phenanthrene (C₁₄H₁₀), under 3 GPa by r2SCAN+D3(BJ) → volume 8.1 Å^3/atom [observed: C14H10 (P21) at ambient pressure: volume = 10.09 Å³/atom (diffraction)]
HfVBr6 in P-31m, spins parallel by LDA → volume 26.5 Å^3/atom
triclinic C₁₄H₁₄N₄O₄ in P1̄, (100) biaxial strain, ε = +3% by r2SCAN+D3(BJ) → volume 9.4 Å^3/atom [observed: unstrained C14H14N4O4 (P-1): volume = 9.93 Å³/atom (298 K, diffraction)]
rhombohedral Cd₇S₅SeTe in R3m, under 1.5 GPa by r2SCAN → volume 21.4 Å^3/atom
trigonal ordered HgS₀.₂₅Se₀.₇₅ in P3m1 by PBEsol → volume 28.2 Å^3/atom
tetragonal Ca₂TaPt₄Si₃ in P4̄m2 by optB88-vdW → volume 18.3 Å^3/atom
orthorhombic Pb₃Hg₂S₄Te in Imm2 by PET-OMat-S (machine-learned potential) → volume 34.4 Å^3/atom
tetragonal VAs₂ in I4/mmm by PET-OMat-S (machine-learned potential) → volume 15.5 Å^3/atom
rhombohedral Zn₃Al₂S₅Se in R3, (0001) biaxial strain, ε = +3% by PET-OMat-S (machine-learned potential) → volume 22.8 Å^3/atom
Ge3Se2Te in P3m1 by optB88-vdW → volume 26.4 Å^3/atom
orthorhombic TiTaCo₄Ni₂ in Pmm2 by LDA (remark: doubtful) → volume 11.0 Å^3/atom
rhombohedral CaPbC₂O₆ in R3̄ by PBEsol → volume 13.3 Å^3/atom
monoclinic Ag₂CO₃ in P2₁/m, +0.75% [100] uniaxial strain by r2SCAN → volume 12.6 Å^3/atom [observed: unstrained Ag2CO3 (P21/m): volume = 12.57 Å³/atom (diffraction)]
trigonal Ca₂Al₂Te₅ in P3̄m1, (0001) biaxial strain, ε = +0.8% by PET-OMAD-S+D3(BJ) (machine-learned potential) → volume 30.7 Å^3/atom
trigonal ordered Cr₃Sn₀.₅Si₀.₅ in P3̄ by PBEsol → volume 12.2 Å^3/atom
orthorhombic YLuSi₂ in Amm2 by PET-OMat-S (machine-learned potential) → volume 21.0 Å^3/atom
Mg3Nb6O11 in P-3m1, -2.25% biaxial strain in the (0001) plane by HSE06 → volume 11.4 Å^3/atom [observed: unstrained Mg3Nb6O11 (P-3m1): volume = 11.80 Å³/atom (diffraction)]
rhombohedral HgIn₄As₄S in R3m by r2SCAN → volume 28.1 Å^3/atom
epsilon-TeI₄, (001) biaxial strain, ε = -2.4% by rev-vdW-DF2 → volume 40.4 Å^3/atom
tetragonal LaSb₂ in P4/nmm by MACE-MPA-0 (machine-learned potential) → volume 31.0 Å^3/atom
rhombohedral SrLa₂PbO₆ in R3̄ by MACE-MPA-0 (machine-learned potential) → volume 17.3 Å^3/atom
trigonal Sc₃Au₂Cu in P3̄m1 by HSE06 → volume 18.9 Å^3/atom
hexagonal TaNi₇ in P6̄m2 by MACE-MPA-0 (machine-learned potential) → volume 11.7 Å^3/atom
trigonal Ca₃Sc₃Si₂TaO₁₄ in P321 by r2SCAN → volume 13.1 Å^3/atom
hexagonal Ag₂PbHfO₄ in P6̄m2 by PBEsol → volume 16.3 Å^3/atom
monoclinic InGaNAs in Cm by r2SCAN → volume 18.8 Å^3/atom
rhombohedral KTlPb₂Br₆ in R3 by PET-OMAD-S (machine-learned potential) → volume 37.2 Å^3/atom
MgCd2HgS4 in I-42m, +0.8% uniaxial strain along [100] by LDA → volume 23.7 Å^3/atom
cubic CrIr₃ in Pm3̄m, +1.5% [111] uniaxial strain by r2SCAN → volume 13.9 Å^3/atom
cubic Na₂O in Fd3̄m, (111) biaxial strain, ε = +2% by HSE06 → volume 41.4 Å^3/atom [observed: unstrained Na2O (Fm-3m): volume = 14.25 Å³/atom (diffraction)]
orthorhombic SnSi₂ in Pmna, +3% [010] uniaxial strain by PET-OMat-S (machine-learned potential) → volume 24.4 Å^3/atom
γ-Li₃PO₄, (010) biaxial strain, ε = +3% by PBEsol → volume 10.2 Å^3/atom [observed: unstrained Li3PO4 (Pnma): volume = 9.93 Å³/atom (diffraction)]